First-principles data

HSE gives MgCl2 in P-4m2 a computed energy gap of 6.29 eV. When MgCl2 (R-3m) is measured, the band gap is 7.5 eV (estimated from Cl K X-ray emission and absorption spectra).

PBE+D3 gives Cd5ZnS6 in Cm a reciprocal of the direction-averaged inverse hole effective mass of 0.310 m₀.

LDA predicts that a nanosheet of ScBiSe2Te has a min. optical phonon freq. at Γ (imag. as negative) of 47.56 1/cm.

GGA-PBEsol gives Pt2LiAg3H4 in C2 a unit cell dimension a of 4.674 Å, a b lattice parameter of 10.39 Å, a lattice parameter c of 4.680 Å, a crystal density of 10.88 g cm⁻³, an average nearest-neighbour interatomic distance of 1.792 Å and an angle β between the conventional lattice vectors a and c of 103.2 °.

LAK gives antiperovskite Sc3InB in Pm-3m (external pressure of 12 GPa) a DOS within ~0.2 eV of E_F of 0.817 states/eV per atom.

PBE0@PBE predicts that Cd3Br4Cl2 in P-1 (-3.6% biaxial strain in (100), no Poisson relaxation) has a computed energy gap of 4.88 eV.

GGA-PBE predicts that Pb6SnS7 in R-3 has an isotropic shear modulus μ (Hill approximation) of 30.58 GPa, a VRH Young's modulus of 76.87 GPa, a stiffness matrix element C11 of 91.47 GPa, a stiffness matrix element C12 of 27.40 GPa and a stiffness matrix element C13 of 39.38 GPa.

HSE06@PBE predicts that MgAl2O4 spinel (external pressure of 10 GPa) has a computed smallest valence-to-conduction band gap at the same k-point of 7.575 eV.

r²SCAN predicts that LuLaRu6Si4 in P6/mmm (external pressure of 1.5 GPa) has a unit cell dimension a of 5.557 Å, a lattice parameter c of 7.214 Å, a crystal density of 8.888 g cm⁻³, an average nearest-neighbour interatomic distance of 2.537 Å, a d_min(Lu–first shell) of 3.208 Å and a longest center-to-vertex distance in the Lu coordination polyhedron of 3.607 Å.

GGA-PBEsol gives SbBP2 in P3m1 (external pressure of 4.5 GPa) a DOS within ~0.4 eV of E_F of 0.300 states/eV per atom.

PW91 predicts that SrMgH4 in Cmc21 (remark: doubtful: it includes the strain energy of another functional's geometry) has a formation energy per atom of -0.42 eV atom⁻¹.

PBE+U gives Ag2MnO3 in Cmc21 a largest on-site spin moment of 3.430 μB.

MACE-MPA-0 (machine-learned potential) predicts that CdSiBi2 in P3m1 has a min. optical phonon freq. at Γ (imag. as negative) of 24.10 1/cm.

GGA-PBEsol gives IrNiSi2 in P4mm a crystal density of 10.13 g cm⁻³, an average nearest-neighbour interatomic distance of 2.355 Å, a unit cell dimension a of 3.204 Å, a lattice parameter c of 4.902 Å and an average distance from the Ir site to its 10 nearest neighbors of 2.598 Å.

EAM (force field) predicts that hcp Re in P63/mmc (+3% (11-20) biaxial strain) has a min. optical phonon freq. at Γ (imag. as negative) of 117.2 1/cm.

LDA gives ZrTiC in R3m a DOS within ~0.2 eV of E_F of 0.563 states/eV per atom and a Fermi velocity averaged over the Fermi surface of 3.156 10⁵ m/s.

GGA-PBEsol predicts that CoAgSi2 in Pmc21 (-1% biaxial strain in the (100) plane) has a DOS within ~0.2 eV of E_F of 0.361 states/eV per atom and an elastic strain energy of 1.101 meV per atom.

GGA-PBE predicts that NbMnP in Pnma (-1% uniaxial strain along [010]) has an atomic volume of 13.1 Å3/atom.

WC gives CoCu in P4/nmm a net spin moment of 0.74 μB/atom.

PBE+D3(BJ) gives ZrCl3 in P63/mcm (+2% (11-20) biaxial strain) (remark: doubtful) a DOS within ~0.2 eV of E_F of 0.408 states/eV per atom.

GW (G0W0 from PBE) gives ZrS2 in P42/nmc a computed energy gap of 1.55 eV. In experiments on ZrS2 (P-3m1), the band gap is 1.78 eV (single crystal, optical absorption).

PET-OMat-S+D3(BJ) (machine-learned potential) gives Hf2IrAgSn2 in R3m ([1-100] axis strained uniaxially by -0.8%) an atomic volume of 21.4 Å3/atom.

HSE06@PBE gives HfZrO4 in P-4m2 a computed smallest valence-to-conduction band gap at the same k-point of 6.337 eV.

optB88-vdW gives Zr5Al2C3 in R-3m ([11-20] axis strained uniaxially by -3%) a DOS within ~0.2 eV of E_F of 0.318 states/eV per atom.